DFT results

trigonal Al$_{9}$Ga$_{15}$PS$_{11}$Se$_{12}$ (space group P31m)
functional: DFT (LDA)
remark: doubtful
largest spin moment on one atom: 0.045 μB

orthorhombic MoI$_{3}$ (molybdenum(III) iodide) (space group Pmmn), Se$_{I}$ (site 2 of 4), 1 out of 24
functional: RS-DDH
remark: doubtful: the cell may not be fully relaxed
largest spin moment on one atom: 2.299 μB

Ba2BiTaO6 (space group R-3), Sn substituting for Ta, 1 in 4
functional: r2SCAN+D3(BJ)
largest spin moment on one atom: 0.070 μB

rhombohedral InMn$_{2}$O$_{6}$Ta (space group R3)
functional: DFT (LDA)
largest spin moment on one atom: 4.413 μB

β-RbCrCl3 (space group C2/m), (100) surface, 12.0 Å film
functional: DFT-r2SCAN
remark: not the ground state
largest spin moment on one atom: 3.594 μB

rhombohedral Ag$_{2}$Cl$_{6}$MnPb (10$\bar{1}$0) surface (space group R$\bar{3}$), 7.7-Å-thick slab
functional: DFT-r2SCAN
remark: doubtful: the result may have an error that comes from the set-up or the analysis
largest spin moment on one atom: 4.488 μB

FeWO4Cl (space group P4/nmm), sheet, 2 layers
functional: DFT-HSE06
remark: not the ground state
largest spin moment on one atom: 4.181 μB

tetragonal ClCrCs$_{2}$I$_{5}$In (space group I4mm)
functional: DFT-HSE06
remark: not the ground state
largest spin moment on one atom: 3.126 μB

Ni3In (space group Pm-3m)
functional: HISS
remark: doubtful: the run may have ended in a false, metastable or unconverged electronic or spin state
largest spin moment on one atom: 0.570 μB

monoclinic Br$_{6}$Na$_{3}$V (100) surface (space group C2), 13.4-Å-thick slab
functional: DFT-HSE06
largest spin moment on one atom: 1.938 μB

rhombohedral BaNi$_{4}$O$_{8}$ (space group R$\bar{3}$m)
functional: MS1
largest spin moment on one atom: 1.610 μB

monoclinic CrF$_{4}$Ga (space group C2/c)
functional: DFT (LDA)
largest spin moment on one atom: 2.978 μB

monoclinic Lu$_{2}$Si$_{2}$O$_{7}$ (lutetium disilicate) (space group C2/m), Re$_{Si}$, 1 out of 6
functional: DFT-HSE06
remark: doubtful: two programs disagree under PBEsol
largest spin moment on one atom: 0.517 μB

InAl2P3 (space group P3m1), neutral Al vacancy (site 1 of 4), 48-atom cell
functional: PBEsol+SOC
largest spin moment on one atom: 0.231 μB
largest orbital moment on one atom, in size: 0.001 μB

trigonal Pt$_{2}$Se$_{3}$Te$_{3}$Ti (space group P3m1), V$_{Pt}^{×}$ (next to 3 Se and 3 Te), calculated in a cell of 36 atoms
functional: HSE06+D3(BJ)
remark: doubtful
largest spin moment on one atom: 0.861 μB

Na4FeO3 (space group Cc), neutral Na vacancy (site 1 of 4), 32-atom cell
functional: DD-RSH-CAM
largest spin moment on one atom: 3.744 μB

monoclinic MnO$_{3}$Sc (space group P2$_{1}$/c)
functional: rev-vdW-DF2+U
remark: not the ground state
largest spin moment on one atom: 3.838 μB
lab value: MnO3Sc (hexagonal, P63cm): ordered moment = 4 μB (for Mn, 4.2 K, approximate)

rhombohedral FeMg$_{2}$O$_{6}$Ru (space group R3)
functional: AM05+U
remark: doubtful: the moment doesn't fit the electron count, so bands are partly filled on this k-mesh
largest spin moment on one atom: 4.138 μB

YFeF6 (space group Fm-3m)
functional: PBEsol+SOC
largest spin moment on one atom: 4.184 μB
largest orbital moment on one atom, in size: 0.012 μB

trigonal AlO$_{6}$RuSr (11$\bar{2}$0) surface (space group P312), 5.0-Å-thick slab
functional: HSEsol
largest spin moment on one atom: 0.421 μB

rhombohedral Cr$_{3}$InMg$_{2}$S$_{8}$ (space group R$\bar{3}$m)
functional: DFT (LDA)
remark: not the ground state
largest spin moment on one atom: 3.246 μB

rhombohedral CuCrS$_{2}$ (copper chromium disulfide) (space group R3m)
functional: SCAN
largest spin moment on one atom: 2.925 μB
lab value: ordered moment = 2.37 μB (for Cr, by neutron diffraction)

VB2F8 (space group C2/m)
functional: rVV10
largest spin moment on one atom: 2.416 μB

NaAuS (space group P63/mmc), neutral S vacancy, 24-atom cell
functional: DFT (LDA)
largest spin moment on one atom: 0.000 μB